## GeSi₇ in P4̄3m
PET-MAD-S 1.6 (machine-learned potential) results
atomic volume: 20.5 A^3/atom

## ZrMoSe2Te2 in Cm
PBE+D3(BJ) results
DOS within ~0.2 eV of EF: 0.532 states/eV per atom

## Al₃Cu₂Ni₂ in C2/m, (001) facet, thickness t = 17.6 Å
DFT (LDA) results
DOS within ~0.2 eV of EF: 0.390 states/eV per atom

## lautite (CuAsS) in Pnma
PET-MAD-S 1.6 (machine-learned potential) results
atomic volume: 19.3 A^3/atom
measured: volume = 19.37 Å³/atom (diffraction)

## Cs₂O in R3̄m, neutral V(Cs) center, supercell size: 36 atoms
B3LYP results
calculated max. energy gap near EF: 0.968 eV
calculated electronic gap between occupied and empty levels: 0.799 eV
net spin magnetization integrated over the cell: 1 Bohr magnetons
largest local magnetic moment (spin contribution): 0.241 Bohr magnetons
measured: Cs2O (R-3m): band gap = 2.0 eV (n-type)

## Cd₂Mg₂S₃Se in Cm
PET-OMAD-S (machine-learned potential) results
enthalpy of formation: -0.98 eV per atom

## CdI2-type HfSe₂, nanosheet, 1-layer
PBE+D3(BJ) results
electron affinity: 4.95 eV

## CNbV in P3m1, (112̄0) facet, thickness t = 4.5 Å
DFT (LDA) results
WF: 3.44 eV

## Al₂InN₃ in P3̄m1, (101̄0) facet, thickness t = 13.1 Å
PBE+D3(BJ) results
WF: 4.46 eV

## wurtzite CdO, (112̄0) facet, thickness t = 7.3 Å
DFT-PBEsol results
ionisation energy: 5.96 eV

## SiGe2N4 in Fd-3m
DFT-PBE results
atomic volume: 9.6 A^3/atom

## graphite (C) in P63/mmc, sheet, 3 layers
DFT (LDA) results
remark: doubtful
WF: 4.45 eV
measured: C (graphene, P63/mmc): work function = 4.5 eV (monolayer, UPS)

## GeSnTe₂ in Cm, (010) facet, thickness t = 6.5 Å
rev-vdW-DF2 results
remark: doubtful: it includes the strain energy of another functional's geometry
surface energy: 0.48 J/m2

## CoPd in C2/m, (001) facet, thickness t = 17.5 Å
BLYP results
DOS within ~0.2 eV of EF: 1.216 states/eV per atom
spin polarization near the Fermi level: -78.56 %
largest local magnetic moment (spin contribution): 1.934 Bohr magnetons

## HP3-S₂Si, (110) facet, thickness t = 13.6 Å
HSEsol results
calculated minimum direct energy gap: 3.503 eV

## SiZr₂ in I4/mcm
DFT (LDA) results
remark: doubtful: it includes the strain energy of another functional's geometry
enthalpy of formation: -0.85 eV per atom
measured: formation enthalpy = -50 kcal/mol (CuAl2 type, 298 K)

## TiMoN2 in P-3m1, (10-10) surface, 7.4 Å film
DFT-PBEsol results
mean distance to the closest neighbouring atom: 2.067 angstrom
slab thickness between the outermost nuclei: 6.117 angstrom
min. internuclear distance: 1.981 angstrom

## Zn2SSe in R3m, (11-20) surface, 7.9 Å film
Stillinger-Weber (force field) results
surface energy: 1.04 J/m2

## GeN₈Si₂Sn₃ in Pm
DFT-PBE results
atomic volume: 13.9 A^3/atom

## BrO₂PbSb in I4mm, (100) facet, thickness t = 3.9 Å
HSE06@PBE results
calculated E_gap: 3.52 eV
measured: bulk BrO2PbSb (alloy, I4/mmm): band gap = 2.67 eV (UV/Vis diffuse reflectance)

## PtPdGeSi in Pmc21, neutral Ge vacancy, 32-atom cell
DFT-r2SCAN results
DOS within ~0.4 eV of EF: 0.240 states/eV per atom

## CuPt-ordered AsIn₂P, (112̄0) facet, thickness t = 8.4 Å
DFT-HSE06 results
calculated minimum direct energy gap: 1.725 eV

## C₂GeSi₃ in I4̄m2, (100) facet, thickness t = 8.2 Å
revPBE+D3(BJ) results
WF: 4.37 eV

## CrMoSi₂ in P2₁
PET-OMat-S (machine-learned potential) results
softest optical mode frequency at q = 0 (negative if unstable): 142.7 cm⁻¹

## Br₃CaCs in P6₃/mmc, (101̄0) facet, thickness t = 20.0 Å
PBE0@PBE results
calculated E_gap: 6.51 eV

## β-Mn-type Al₂CMo₃, N(C) center, substitution level 1/4
MACE-MPA-0 (machine-learned potential) results
ΔE_sub: -0.63 eV

## InGaZnO4 in R3m, (11-20) surface, 8.3 Å film
DFT-PBEsol results
surface energy: 1.12 J/m2

## HfZrO4 in P-4m2, N substituting for O (10-fold site), 6.25% N
DFT (LDA) results
net spin magnetization integrated over the cell: 1 Bohr magnetons
largest local magnetic moment (spin contribution): 0.403 Bohr magnetons

## Cs₂F₆Pd in Fm3̄m, (110) facet, thickness t = 12.6 Å
DFT-r2SCAN results
electron affinity: 5.01 eV

## SeTeZn₂ in P3m1, neutral Seᵢ center, relative to the pure elements, supercell of 36 atoms
DFT (LDA) results
remark: doubtful: it includes the strain energy of another functional's geometry
ΔEf: 0.81 eV

## IrSSb in Pmn2₁, (100) facet, thickness t = 7.7 Å
DFT (LDA) results
surface energy: 1.68 J/m2

## Be₃MgO₄ in P3m1, (112̄0) facet, thickness t = 7.2 Å
DFT (LDA) results
electron affinity: 2.38 eV